DFT results

Task: estimate the PBE+D3(BJ) result for ZnHgI₄ (P4̄m2, tetragonal) (uniaxially strained by -1.6% along [100]).
Answer: volume per atom 37 A^3/atom

Task: estimate the DFT (PBEsol) result for Sn2SSe (R-3m).
Answer: heat of formation -0.4 eV atom⁻¹

Q: What does DFT (PBEsol) give for Hf₃TiS₈ (I4̄2m, tetragonal) (at a pressure of 3 GPa)?
A: The computed E_gap is 0.6 eV.

Q: What does DFT (PBEsol) give for Sn₄Ge₃Si₃ (Imm2, orthorhombic)?
A: The volume per atom is 27 A^3/atom.

Q: What does MACE-MPA-0 (machine-learned potential) give for B1 LaP?
A: The G_VRH is 47.24 GPa, the Young's modulus (Voigt–Reuss–Hill average) is 115.3 GPa, the C11 is 149.8 GPa, the C12 is 27.92 GPa and the C44 is 39.80 GPa.

Task: estimate the hybrid DFT (HSE06) result for a free-standing 2D crystal of Bi₂Te₃.
Answer: computed minimum direct band gap 1.859 eV

Task: estimate the MS2 result for Hf₂NSe (Pmm2, orthorhombic).
Answer: heat of formation -1.2 eV atom⁻¹

Task: estimate the PET-OMat-S (machine-learned potential) result for HgMg2Se3 (P-3m1).
Answer: volume per atom 22 A^3/atom

Task: estimate the HSE06@PBE result for monoclinic ZrO2 (P21/c) (+2% uniaxial strain along [001], other dimensions held).
Answer: computed minimum direct band gap 5.644 eV
In experiments on unstrained ZrO2 (monoclinic, P21/c), the smallest direct gap is 5.3 eV (electron energy loss spectroscopy).

Q: What does DFT (PBE) give for V2STe2 (P3m1) (-1.2% biaxial strain in the (0001) plane)?
A: The magnetic moment is 0.0 μB/atom.

Q: What does PBE+U give for MnFeO₃ (R3c, rhombohedral) (at a pressure of 12 GPa)?
A: The magnetic moment is 1.7 μB/atom.

Q: What does DFT (r2SCAN) give for MgCdSn2O6 (R3) (remark: doubtful: it includes the strain energy of another functional's geometry)?
A: The heat of formation is -2.0 eV atom⁻¹.

Task: estimate the MACE-MPA-0 (machine-learned potential) result for Pb2ZrTiO6 (Imm2).
Answer: volume per atom 14 A^3/atom

Task: estimate the DFT (PBE) result for Ta₂O₅ (I4/mmm, tetragonal).
Answer: volume per atom 19 A^3/atom
When Ta2O5 (Pmmm) is measured, the volume is 12.73 Å³/atom (diffraction).

Q: What does r²SCAN+D4 give for AgAl₄ (P6̄m2, hexagonal) ((112̄0) plane strained biaxially by -2%)?
A: The density of states N(E) averaged over approximately EF ± 0.2 eV is 0.354 states/eV per atom.

Task: estimate the RPBE+D4 result for AlAs (F4̄3m, cubic) (constrained to the AlP lattice) (remark: without LO-TO splitting).
Answer: top zone-centre optical mode 418 1/cm
As measured, unstrained AlAs (zinc blende, F-43m) has a highest zone-centre phonon of 363 cm⁻¹ (Raman).

Q: What does SCAN give for NiAs-type CoAs (remark: doubtful: it includes the strain energy of another functional's geometry)?
A: The heat of formation is -0.2 eV atom⁻¹.
Experimentally, CoAs (Pnma) has a formation enthalpy of -0.295 eV/atom.

Q: What does PET-OMat-S (machine-learned potential) give for RbSr3AsSe2 (P4/mmm) (-3% biaxial strain in the (001) plane, other dimensions held)?
A: The ΔE vs. the undeformed cell is 14.99 meV per atom and the ⟨σ∥⟩ (tension positive) is -2.335 GPa.

Task: estimate the DFT (PBE) result for NiAs-type BiRh (P63/mmc).
Answer: density 11.98 g/cm^3, average distance from each atom to its closest neighbor 2.804 angstrom, cell length a 4.178 angstrom, c lattice constant 5.720 angstrom and ⟨d⟩ from the Rh site to its 8 NNs 2.818 angstrom
In experiments on it, the density is 12.5 g/cm³ (X-ray) and a = 4.094, c = 5.663 Å (B8_1 (NiAs type)).

Task: estimate the MACE-MPA-0 (machine-learned potential) result for Ga₂Al₃As₃Sb₂ (R3m, rhombohedral).
Answer: incompressibility 61 GPa

Task: estimate the DFT (PBEsol) result for Cd₂HgSeTe₂ (I4̄m2, tetragonal).
Answer: cell length a 4.516 angstrom, c lattice constant 18.99 angstrom, density 6.513 g/cm^3 and average distance from each atom to its closest neighbor 2.737 angstrom

Task: estimate the DFT (PBE) result for TaNb₂WC₄ (R3m, rhombohedral).
Answer: volume per atom 11 A^3/atom

Q: What does DFT (PBE) give for Ti₂PtPdSi₄ (Pm, monoclinic) ((100) plane strained biaxially by -1.2%)?
A: The density of states N(E) averaged over approximately EF ± 0.2 eV is 0.415 states/eV per atom, the ΔE vs. the undeformed cell is 2.705 meV per atom and the ⟨σ∥⟩ (tension positive) is -1.895 GPa.

Q: What does SevenNet-l3i5 (machine-learned potential) give for HgMgO₂ (R3m, rhombohedral)?
A: The volume per atom is 15 A^3/atom.

Task: estimate the MACE-MPA-0 (machine-learned potential) result for rhombohedral Sb (R-3m) (+2% biaxial strain in the (0001) plane).
Answer: wavenumber of the lowest-lying optical phonon at the Brillouin zone centre (negative if imaginary) 115.0 1/cm

Q: What does DFT (PBE) give for half-Heusler HfPtGe (F-43m)?
A: The heat of formation is -1.0 eV atom⁻¹.

Task: estimate the DFT (r2SCAN) result for SrCd₂Sb₂ (P3̄m1, trigonal).
Answer: computed minimum direct band gap 0.322 eV

Task: estimate the PET-OMat-S (machine-learned potential) result for Pd₈GeSi₇ (Pm, monoclinic).
Answer: volume per atom 15 A^3/atom

Q: What does PET-OMat-S (machine-learned potential) give for In₂AlGaSb₄ (Pm, monoclinic) (remark: without LO-TO splitting)?
A: The top zone-centre optical mode is 285 1/cm.

Task: estimate the DFT (r2SCAN) result for GaAlSb₂ (P4̄m2, tetragonal).
Answer: computed E_gap 0.7 eV

Q: What does DFT (PBEsol) give for a free-standing 2D crystal of As₂Se₃ (strained +1.6% along both in-plane axes)?
A: The electron affinity (EA) is 3.8 eV.

Task: estimate the DFT (r2SCAN) result for Al2AsSb (P-4m2) (+2% biaxial strain in the (001) plane).
Answer: volume per atom 27 A^3/atom